{"formula": "cubic Au₂NiSn", "sg": "F-43m", "xc": "MACE-MPA-0 (machine-learned potential)", "remark": "without LO-TO splitting", "highest optical phonon frequency at Γ [cm-1]": 129}
{"formula": "cubic Ge₄Si₃Sn", "sg": "P-43m", "xc": "GFN1-xTB (tight binding)", "theoretical Vickers hardness (Hv, empirical model) [GPa]": 4.811, "longitudinal sound velocity vl (polycrystalline) [km s⁻¹]": 5.250, "aggregate shear-wave velocity VS [km s⁻¹]": 2.736, "θD^el [K]": 315.7}
{"formula": "rhombohedral BiLi₆Sb", "sg": "R-3m", "xc": "DFT-PBE", "bulk modulus B [GPa]": 30}
{"formula": "rhombohedral Cd₂GeHfO₆", "sg": "R3", "case": "at 4 GPa", "xc": "SevenNet-l3i5+D3(BJ) (machine-learned potential)", "remark": "doubtful", "mean atomic volume [Å³ per atom]": 11}
{"formula": "BiGeSbSe₄", "case": "isolated sheet, +1.2% biaxial strain in its plane", "xc": "DFT-PBEsol", "elastic strain energy [meV per atom]": 1.956, "average in-plane stress (tensile positive) [N/m]": 1.407}
{"formula": "orthorhombic Al₈CuMo₂Ru", "sg": "Pmm2", "case": "-1% biaxial strain in the (001) plane", "xc": "DFT-r2SCAN", "mean atomic volume [Å³ per atom]": 17}
{"formula": "MoO₆W", "case": "isolated sheet", "xc": "DFT-PBE", "remark": "doubtful", "ionization potential (IP) [eV]": 8.8}
{"formula": "NaI", "sg": "Fm-3m", "case": "+2.4% biaxial strain in the (001) plane", "xc": "DFT-PBEsol", "calculated smallest valence-to-conduction band gap at the same k-point [eV]": 3.492, "experiment": "unstrained NaI (Fm-3m): band gap = 5.9 eV"}
{"formula": "HfSSe", "case": "isolated sheet", "xc": "HSE06@PBE", "ionization potential (IP) [eV]": 6.1}
{"formula": "tetragonal NaScTe₂", "sg": "I4/mcm", "xc": "MACE-MPA-0 (machine-learned potential)", "mean atomic volume [Å³ per atom]": 31}
{"formula": "hexagonal FeGe", "sg": "P6/mmm", "case": "+2.4% shear strain between [0001] and [1-100]", "xc": "DFT-PBEsol", "DOS within ~0.2 eV of EF [states/eV per atom]": 0.769, "spin polarization near the Fermi level [%]": -56.45, "largest single-site spin moment (m_max) [μ_B]": 1.347, "elastic strain energy [meV per atom]": 1.901, "shearing stress [GPa]": 1.836, "experiment": "unstrained FeGe (hexagonal, P6/mmm): ordered moment = 1.67 μB (for Fe, 4.2 K)"}
{"formula": "alpha-N₄Si₃", "xc": "MACE-MPA-0 (machine-learned potential)", "mean atomic volume [Å³ per atom]": 11, "experiment": "volume = 10.49 Å³/atom (diffraction)"}
{"formula": "tetragonal AsB₂Sb", "sg": "P-4m2", "xc": "GW (G0W0@LDA)", "calculated Eg [eV]": 1.4}
{"formula": "orthorhombic FeLi₃N₂", "sg": "Ibam", "case": "+1.8% shear strain between [001] and [100]", "xc": "DFT-PBE", "mean nearest-neighbour (NN) spacing [angstrom]": 1.990, "smallest first-neighbour distance of nitrogen [angstrom]": 1.906, "distance from N to its farthest first-shell neighbor [angstrom]": 2.177}
{"formula": "orthorhombic GeO₄Si", "sg": "Cmmm", "xc": "PBEsol+U", "me* [m_0]": 0.34}
{"formula": "orthorhombic BrClIn₂", "sg": "Amm2", "xc": "DFT-PBEsol", "hole effective mass mh* harmonically averaged over directions [m_0]": 0.263}
{"formula": "tetragonal AsPd₅Tl", "sg": "P4/mmm", "case": "-2% uniaxial strain along [100]", "xc": "DFT-r2SCAN", "calculated Eg [eV]": 0.0}
{"formula": "hexagonal MoN₂W", "sg": "P6₃/mmc", "case": "-1.6% biaxial strain in the (0001) plane", "xc": "DFT-PBEsol", "calculated Eg [eV]": 0.0}
{"formula": "cubic OsTa₂W", "sg": "Fm-3m", "xc": "DFT (LDA)", "mean atomic volume [Å³ per atom]": 16}
{"formula": "hexagonal diamond Si", "sg": "P63/mmc", "case": "+1.5% biaxial strain in the (0001) plane", "xc": "MACE-MPA-0 (machine-learned potential)", "mean atomic volume [Å³ per atom]": 21, "experiment": "unstrained Si (Fd-3m): volume = 20.02 Å³/atom (298 K, diffraction)"}
{"formula": "trigonal NiPtSe₂", "sg": "P-3m1", "xc": "DFT-PBE", "density [g/cc]": 9.877, "mean nearest-neighbour (NN) spacing [angstrom]": 2.578, "lattice parameter along the a axis [angstrom]": 3.859, "lattice parameter c [angstrom]": 5.368, "mean Ni-site bond distance (CN = 8) [angstrom]": 2.587}
{"formula": "trigonal B₂CSe", "sg": "P3m1", "xc": "rev-vdW-DF2", "remark": "without LO-TO splitting", "highest optical phonon frequency at Γ [cm-1]": 952}
{"formula": "C15 V₂Zr", "sg": "Fd-3m", "xc": "DFT-PBEsol", "bulk modulus B [GPa]": 151, "experiment": "bulk modulus = 135.1 GPa (resonant ultrasound spectroscopy)"}
{"formula": "trigonal CdSe₂Zn", "sg": "P3m1", "case": "-0.5% biaxial strain in the (0001) plane", "xc": "DFT-PBE", "mean atomic volume [Å³ per atom]": 26}